PBEsol gives BeSO4 (I-4, tetragonal) a lattice constant a of 4.536 Å and a lattice constant c of 6.926 Å. Measurements on it find a = 4.49, c = 6.9 Å (diffraction).

BEEF-vdW predicts that rhombohedral Bi2Te3 (R-3m) has a lattice constant a of 4.481 Å and a lattice constant c of 33.050 Å. Experimentally, it has a = 4.389, c = 30.483 Å (rhombohedral layered, single crystal, hexagonal setting, X-ray diffraction).

B3LYP gives Hf5Sn3 (P63/mcm) a lattice constant a of 8.490 Å and a lattice constant c of 5.766 Å. In experiments on Hf5Sn3 (P63/mcm), a = 8.39 Å (Mn5Si3 type).

r²SCAN+rVV10 gives Hf3Si2 (P4/mbm, tetragonal) a lattice constant a of 6.988 Å and a lattice constant c of 3.643 Å. As measured, it has a = 6.982 Å (powder, Debye-Scherrer X-ray diffraction).

revPBE gives half-Heusler TiCoSb (F-43m) a lattice constant a of 5.924 Å. When it is measured, a = 5.872 Å (MgAgAs type (half-Heusler)).

BEEF-vdW gives C15 LaRu2 (Fd-3m, cubic) a lattice constant a of 7.749 Å. In the lab, it shows a = 7.702 Å (cubic Laves phase, MgCu2 type).

vdW-DF3-opt2 gives FeB-type HfSi (Pnma, orthorhombic) a lattice constant a of 6.869 Å, a lattice constant b of 3.772 Å and a lattice constant c of 5.227 Å. In experiments on it, a = 6.889, b = 3.772, c = 5.223 Å (diffraction, on the paper's own axes).

r2SCAN gives ScNi2 (Fd-3m, cubic) a lattice constant a of 6.845 Å. Experiment gives it a = 6.926 Å (C15 Cu2Mg type).